rigid-ion Morse (force field) predicts that TiSnO4 (space group P-3m1) (at 2 GPa) has a mean atomic volume of 25.4 Å³ per atom. As measured, ZnGeN2 (Pna21) has a volume of 11.40 Å³/atom (diffraction). SevenNet-l3i5 (machine-learned potential) predicts that ZnGeN$_{2}$ (space group R3m) has a mean atomic volume of 11.9 Å³ per atom. DFT-PBE predicts that ordered Si$_{0.5}$Ge$_{0.5}$ (space group R$\bar{3}$m) has a mean atomic volume of 22.1 Å³ per atom. PBE+D3(BJ) gives BiSb$_{3}$STe$_{5}$ (space group R3m) a mean atomic volume of 30.4 Å³ per atom. DFT-PBEsol gives GaAlBN$_{3}$ (space group P3m1) (at 10 GPa) a mean atomic volume of 8.9 Å³ per atom. SevenNet-0 (machine-learned potential) predicts that W$_{2}$CrAlN$_{2}$ (space group P4mm) (-1.5% biaxial strain in the (001) plane) (remark: doubtful: it relaxed to a cell whose proportions differ from the given one's by over 8%) has a mean atomic volume of 10.6 Å³ per atom. DFT-PBE predicts that GeSn$_{2}$ (space group P$\bar{3}$m1) (at 1.5 GPa) has a mean atomic volume of 31.1 Å³ per atom. DFT-PBE predicts that InAlO2 (space group R3m) (at 4.5 GPa) has a mean atomic volume of 11.7 Å³ per atom. As measured, SrAgAs (P63/mmc) has a volume of 24.55 Å³/atom (diffraction). PBE+D3(BJ) gives SrAgAs (space group P63/mmc) a mean atomic volume of 24.2 Å³ per atom. DFT-PBEsol predicts that Ru$_{3}$Ge (space group Pm$\bar{3}$m) has a mean atomic volume of 13.6 Å³ per atom. As measured, PbZrO3 (Pbam) has a volume of 14.27 Å³/atom (100 K, diffraction). DFT-PBE gives cubic PbZrO3 (space group Pm-3m) (started as Pm-3m) a mean atomic volume of 14.7 Å³ per atom. PBE+D4 gives ordered Na$_{0.5}$Li$_{0.5}$C (space group Imm2) (+2% biaxial strain in the (010) plane) a mean atomic volume of 15.7 Å³ per atom.